Simulation summary

Compound & Symmetry & Case & Functional & Remark & Result & observed \\
\hline
In₃Ga₄SbAs₆ & Cm, #8 & - & DFT (r2SCAN) & - & theoretical band gap 0.00 eV & - \\
MgCoAu₂B & P4/mmm, #123 & - & PET-OMat-S (machine-learned potential) & - & mean atomic volume 14.7 Å³/atom & - \\
Pd₆AuAg & P4/mmm, #123 & at the lattice parameters of Pd₆AuCu & DFT-PBEsol & doubtful & DOS within ~0.2 eV of EF 0.997 states/eV per atom & - \\
C₅H₆N₂O₅ & P-1, #2 & pressurized to 1 GPa & HSE06+D3(BJ) & - & theoretical minimum direct band gap 3.785 eV; mh* (harmonic average over directions) 2.014 mₑ & - \\
Cu₂Pb₃Se₃Te₂ & R-3m, #166 & - & hybrid DFT (HSE06) & - & theoretical band gap 0.00 eV & - \\
V₂Pb & I4/mmm, #139 & - & rSCAN & - & formation energy per atom 0.22 eV per atom & - \\
Zr₂TaNbGe₂ & Immm, #71 & -1.2% (001) biaxial strain & DFT (r2SCAN) & doubtful: the average over energy may be far from the value at the Fermi level itself, and can even change the other way & DOS within ~0.2 eV of EF 0.438 states/eV per atom & - \\
LaSO & Cmce, #64 & - & DFT-PBEsol & - & mean atomic volume 18.8 Å³/atom & volume = 19.43 Å³/atom (diffraction) \\
Nb₃Fe₈Zn & P3m1, #156 & - & DFT-PBEsol & not the ground state & mean atomic volume 12.2 Å³/atom & - \\
CoPd₂Ni₉ & P4/mmm, #123 & - & MACE-MPA-0 (machine-learned potential) & - & elastic stiffness constant C44 125.7 GPa; Poisson's ratio νH in the Hill approximation 0.301; longitudinal sound speed in the polycrystalline material 5.889 km s⁻¹; polycrystalline transverse sound velocity 3.141 km s⁻¹; Debye temperature derived from elastic moduli 459.5 K & - \\
Li₂HfZr₃N₆ & Cm, #8 & pressurized to 6 GPa & DFT (r2SCAN) & - & mean atomic volume 11.3 Å³/atom & - \\
C₁₀H₂₄Cu₂N₄O₈ & P-1, #2 & - & rev-vdW-DF2+U & not the ground state & maximum spin magnetic moment on a single atom 0.605 μB & - \\
Ni₃Cu₃Sn₂ & Pmmm, #47 & - & PET-OMat-S (machine-learned potential) & - & lowest zone-centre optic mode frequency (negative when imaginary) 91.03 cm⁻¹ & - \\
Pt₅PdS₁₂ & C2/m, #12 & - & r2SCAN+D3(BJ) & - & a-axis length 6.120 Å; b-axis lattice constant 10.60 Å; c-axis lattice parameter 10.79 Å; mass per unit volume 7.087 g/cc; nearest-neighbor distance averaged over all atoms 2.384 Å; cell angle beta (conventional cell) 100.9 ° & - \\
MoIr & Pmma, #51 & at the lattice parameters of NbIr & DFT (r2SCAN) & - & DOS within ~0.4 eV of EF 0.669 states/eV per atom & - \\
Zn3Al3Si2TaO14 & P321 & - & hybrid DFT (HSE06) & - & a-axis length 7.736 Å; c-axis lattice parameter 4.742 Å; mass per unit volume 4.988 g/cc; nearest-neighbor distance averaged over all atoms 1.755 Å & - \\
Y₃Pt₂AuIn₃ & P-62m, #189 & - & HSEsol & - & theoretical band gap 0.00 eV & - \\
CsSrH₃ & Pm-3m, #221 & under uniaxial strain of +2% in the [001] direction & PET-OMat-S (machine-learned potential) & without LO-TO splitting & top zone-centre optical mode 997 cm⁻¹ & - \\
CaScAu & P-62m, #189 & - & r2SCAN+SOC & - & DOS within ~0.2 eV of EF 0.935 states/eV per atom & - \\
Co₆Pt₂FeNi & Amm2, #38 & - & DFT-PBEsol & - & formation energy per atom 0.03 eV per atom & - \\
WSSe & P3m1, #156 & -0.75% (0001) biaxial strain & N12-SX & - & theoretical minimum direct band gap 1.294 eV & WSSe (alloy, P63/mmc): optical gap = 1.77 eV (1 layer, micro-photoluminescence peak) \\
36H-SiC & P3m1 & - & DFT-PBEsol & - & mean atomic volume 10.3 Å³/atom & volume = 10.33 Å³/atom (diffraction) \\
CoPt4 & I4/mmm & - & EAM (force field) & - & modulus of rigidity (Hill average) 69.31 GPa; aggregate Young's modulus Y (VRH) 191.4 GPa; elastic stiffness constant C11 382.4 GPa; elastic stiffness constant C12 207.1 GPa; elastic stiffness constant C13 234.8 GPa; elastic stiffness constant C33 297.1 GPa & - \\
Zr2Pt2Se5Te3 & P3m1 & +2.4% biaxial strain in the (0001) plane & rMGGAC & - & DOS within ~0.4 eV of EF 0.288 states/eV per atom & - \\